[r2SCAN meta-GGA] ordered Cs0.5Rb0.5K0.75Na0.25S (Fmm2): average distance between K and its 4 nearest neighbours = 3.110 Å
[SCAN0] Ag2CaS4Si (I222): calculated E_gap = 2.4 eV
[SevenNet-l3i5 (machine-learned potential)] MgZn4Se2Te3 (R3m), +2% uniaxial strain along [1-100]: cell volume per atom = 28 Å³/atom
[r2SCAN meta-GGA] Co2NiP6Si3 (C2), -2.4% equibiaxial strain in (010): longest center-to-vertex distance in the Ni coordination polyhedron = 2.165 Å, perpendicular strain ε⊥ along the (010) normal = 3.221 %
[PBEsol+SOC] NbRu3Co2 (P-6m2): electronic density of states near the Fermi level (within about 0.2 eV) = 1.213 states/eV per atom, largest local magnetic moment (spin contribution) = 1.123 μB, highest atom-resolved orbital moment mL in absolute value = 0.065 μB
[r2SCAN meta-GGA] 3C-SiC (F-43m), +0.75% shear strain between [110] and [001] (remark: without LO-TO splitting): maximum zone-center phonon frequency (no LO-TO splitting) = 804 cm-1 [measured: unstrained SiC (3C (zinc blende), F-43m): highest zone-centre phonon 797.5 cm⁻¹ (292 K, FTIR reflectance)]
[r2SCAN meta-GGA] InGaAlN3 (Pmm2): calculated E_gap = 1.6 eV
[r2SCAN meta-GGA] Rb2LiIrI6 (P-3m1), at 1 GPa (remark: without LO-TO splitting): maximum zone-center phonon frequency (no LO-TO splitting) = 256 cm-1
[r2SCAN meta-GGA] Mn (Pm-3n): electronic density of states near the Fermi level (within about 0.4 eV) = 1.559 states/eV per atom
[HSE06 hybrid DFT] La2GaAl2Ge (P-6m2), -0.5% biaxial strain in the (0001) plane: electronic density of states near the Fermi level (within about 0.2 eV) = 0.367 states/eV per atom, strain energy per atom = 0.686 meV per atom, average of the two in-plane principal stresses (tension taken as positive) = -0.974 GPa
[r2SCAN meta-GGA] Cu2O3Pb (Cmmm), constrained to the BaCu2O3 lattice: electronic density of states near the Fermi level (within about 0.2 eV) = 0.324 states/eV per atom
[DFT (PBEsol)] ordered Ga0.5Al0.5Sb (P-4m2): elastic stiffness constant C33 = 80.43 GPa, elastic stiffness constant C44 = 37.82 GPa, VRH Poisson's ratio = 0.262, theoretical Vickers hardness (Hv, empirical model) = 4.529 GPa, vL (polycrystal) = 4.368 km/s, polycrystalline shear wave velocity = 2.480 km/s [measured: Ga0.5Al0.5Sb (alloy, F-43m): Knoop hardness 335 kgf/mm², or 3.29 GPa (polycrystal)]
[DFT-LDA] ε-InSe, +1.12% shear deformation between [1-100] and [0001] (remark: without LO-TO splitting): maximum zone-center phonon frequency (no LO-TO splitting) = 231 cm-1 [measured: unstrained InSe (P-6m2): highest zone-centre phonon 226 cm⁻¹ (Raman scattering)]
[MACE-MPA-0 (machine-learned potential)] Li2SrSnTe4 (I-42m): B0 = 25 GPa
[OFR2] CrB-type SiY (Cmcm): electronic density of states near the Fermi level (within about 0.2 eV) = 0.507 states/eV per atom, mean Fermi speed = 4.497 10⁵ m/s
[HSE12s] Cd2HgSeTe2 (Cm): calculated direct band gap = 0.934 eV